First-principles data

Crystal  Space group  Case  Theory  Remark  Result  experimental value
Nb2Te3  P21/m  -  HISS  -  density of states within about 0.2 eV of the Fermi energy 0.261 states/eV per atom  -
ScNbCo4  F-43m  neutral Sc vacancy, 24-atom cell, from the pure elements  HSE06  doubtful: it includes the strain energy of another functional's geometry  formation energy E_f 2.57 eV  -
NbTe2  P63/mmc  sheet, 3 layers  OFR2  -  density of states within about 0.2 eV of the Fermi energy 0.710 states/eV per atom  -
monoclinic Ti₂Ga₂O₇  P2₁/c  substitutional aluminum impurity at the gallium site (Al_Ga), site fraction 1/8  HSE06  -  ΔE_sub -2.86 eV  -
tetragonal Zn₂Ag₂La  I4/mmm  -  MACE-MPA-0 (machine-learned potential)  -  mean atomic volume 21.3 Å³/atom  -
monoclinic Ga₅InP₆  Pm  neutral vacancy on the gallium sublattice (V_Ga) (site 2 of 5), 24 atoms/cell  r²SCAN  -  mean outward NN displacement Δr around the defect -0.027 angstrom; maximum change in position of a host atom 0.202 angstrom  -
Ca3Ga4Al2  C2/m  neutral Al-on-Ca antisite (13-fold site), 27-atom cell, from the pure elements  r²SCAN  -  formation energy E_f 2.10 eV  -
orthorhombic MoW₂SnS₈  Pmm2  substitutional antimony impurity at the tungsten site (Sb_W) (site 1 of 2), site fraction 1/4  rVV10  -  ΔE_sub 3.33 eV  -
B₂S₂O₉  -  neutral vacancy on the boron sublattice (V_B) in a sheet, 52 atoms/cell  r²SCAN  doubtful  ionization energy 9.31 eV  -
In2Ga3As3Sb2  I-4m2  neutral Ga-on-In antisite, 30-atom cell, from the pure elements  PBEsol  -  formation energy E_f -0.16 eV  -
gahnite (Al₂ZnO₄)  -  substitutional arsenic impurity at the zinc site (As_Zn), site fraction 1/4  PBEsol  -  total spin moment per cell 1 Bohr magnetons; largest local magnetic moment (spin contribution) 0.267 Bohr magnetons  -
hexagonal GaCuMn  P6̄2m  substitutional aluminum impurity at the gallium site (Al_Ga), site fraction 1/9  r²SCAN  -  density of states within about 0.4 eV of the Fermi energy 0.437 states/eV per atom; spin polarisation in the vicinity of the Fermi level -37.53 %; total spin moment per cell 31.31 Bohr magnetons; largest local magnetic moment (spin contribution) 3.561 Bohr magnetons  -
tetragonal Rh₂CuO₄  -  -  HSE06  -  density of states within about 0.4 eV of the Fermi energy 0.036 states/eV per atom; spin polarisation in the vicinity of the Fermi level -46.27 %; largest local magnetic moment (spin contribution) 0.741 Bohr magnetons  ordered moment = 0.56 μB (tetragonally distorted spinel, powder, for Cu, 4 K, neutron scattering)
trigonal ZrSc₂Ba₃O₉  P3̄m1  substitutional lutetium impurity at the scandium site (Lu_Sc), site fraction 1/4  PBEsol  -  ΔE_sub 0.33 eV  -
gamma-Si₃N₄  -  substitutional niobium impurity at the silicon site (Nb_Si) (6-fold site), x_Nb = 16.7%  LDA  doubtful  total spin moment per cell 0.000 Bohr magnetons; largest local magnetic moment (spin contribution) 0.000 Bohr magnetons  -
B2 MoW  -  neutral vacancy on the molybdenum sublattice (V_Mo), 32 atoms/cell  revTPSS  -  density of states within about 0.4 eV of the Fermi energy 0.518 states/eV per atom  -
cubic WCs₂Br₆  Fm3̄m  (111) facet, 6.1 Å thick  r²SCAN  -  density of states within about 0.2 eV of the Fermi energy 1.509 states/eV per atom  -
trigonal Fe₂TiBa₃O₉  P3̄m1  -  LDA+U  doubtful: the moment doesn't fit the electron count, so bands are partly filled on this k-mesh  largest local magnetic moment (spin contribution) 3.632 Bohr magnetons  -
orthorhombic Y₈C₂BiSb₃  Amm2  -  r²SCAN  -  ΔHf -0.97 eV/atom  -
cubic AlCoMn₂  F4̄3m  substitutional lithium impurity at the manganese site (Li_Mn) (next to 4 Co and 4 Mn), site fraction 1/16  vdW-DF-C09  doubtful: the moment doesn't fit the electron count, so bands are partly filled on this k-mesh  total spin moment per cell 53.85 Bohr magnetons; largest local magnetic moment (spin contribution) 3.268 Bohr magnetons  -
tetragonal Ga₂SbS₄  I4/m  -  PBEsol  -  C33 99.60 GPa; C44 6.39 GPa; Voigt-Reuss-Hill Poisson ratio ν_VRH 0.251; vL (polycrystal) 3.285 km s⁻¹; polycrystalline transverse sound velocity 1.893 km s⁻¹; Debye temperature from elastic constants 221.8 K  -
Mn₂Nb Laves phase  -  (101̄0) facet, 8.2 Å thick  HSE06  doubtful: it includes the strain energy of another functional's geometry  surface energy γ 3.19 J m-2  -
PbSnSSe  R3m  (11-20) surface, 4.2 Å film  HSE06  -  nearest-neighbor distance averaged over all atoms 2.707 angstrom; separation of the film's two opposite outermost atomic planes 2.236 angstrom; shortest nearest-neighbor distance 2.631 angstrom  -
hexagonal Y₈Te  P6̄2m  -  vdW-DF3-opt2  -  density of states within about 0.4 eV of the Fermi energy 1.277 states/eV per atom  -